AuSbAs [No. 198], at 2 GPa by HSE => volume 22.1 Å³/atom
Mo₂As₂P [No. 38] by r²SCAN => volume 17.0 Å³/atom
fluorite-type SiO2 [Fm-3m] by LDA => volume 7.8 Å³/atom; vs measured: SiO2 (P3221): volume 13.03 Å³/atom (diffraction)
Ca₃HfTiO₇ [No. 107], at 4 GPa by SevenNet-l3i5 (machine-learned potential) => volume 13.0 Å³/atom
Zr₂TiSn₂Se₁₀ [No. 156] by PET-MAD-S 1.6+D3(BJ) (machine-learned potential) => volume 25.0 Å³/atom
Au₂CuSb [No. 123] by PET-MAD-S 1.6 (machine-learned potential) => volume 18.3 Å³/atom
Cd₆SnO₈ [No. 225], at 2 GPa by GGA-PBEsol => volume 13.5 Å³/atom
Cd₄Zn₂Se₅Te [No. 156] by PET-MAD-S 1.6 (machine-learned potential) => volume 27.7 Å³/atom
Yb₃Ag₂HgGe₃ [No. 44] by GGA-PBEsol => volume 20.4 Å³/atom
LaAlTeSe [No. 6] by PET-MAD-S 1.6 (machine-learned potential) => volume 27.9 Å³/atom
ScInSi₂O₇ [No. 74], -1% biaxial strain in the (001) plane by r²SCAN => volume 9.2 Å³/atom
Cr2Co3Sn2 [R3m] by GGA-PBEsol => volume 14.0 Å³/atom